Within HISS+SOC, trigonal In<sub>2</sub>Ag<sub>2</sub>MgSr (#164) (+4.5% shear deformation between [1-100] and [0001]) is found to have a theoretical energy band gap of 0.0 eV.
tetragonal Mg<sub>4</sub>BaGeSi<sub>2</sub> (#123) was studied in PBEsol, where its compression modulus equals 53 GPa.
ZrSn2S3Se3 (P3m1) (-1% biaxial strain in the (0001) plane) was studied in DD-r2SCANH, where its theoretical energy band gap equals 1.3 eV.
Within HISS, rhombohedral TlRb<sub>2</sub>CsCl<sub>6</sub> (#146) (remark: doubtful) is found to have a hole conductivity effective mass (directional harmonic mean) of 2.332 mₑ.
orthorhombic MgP<sub>2</sub> (#33) was studied in HLE17, where its theoretical minimum direct band gap equals 2.424 eV.
tetragonal Sn<sub>8</sub>CoFe<sub>3</sub> (#89) was studied in vdW-DF-C09 (remark: not the ground state; doubtful: it includes the strain energy of another functional's geometry), where its formation energy from the elements equals 0.0 eV per atom.
In the lab, GaCo2Nb (Fm-3m) shows a saturation moment per atom of 0.4475 μB (10 K, magnetization). tetragonal GaCo<sub>2</sub>Nb (#139) was studied in HSE06, where its magnetization M equals 0.5 μB/atom.
Within HSE06, cubic PbSrCs<sub>2</sub>Cl<sub>6</sub> (#225) is found to have a theoretical energy band gap of 5.3 eV.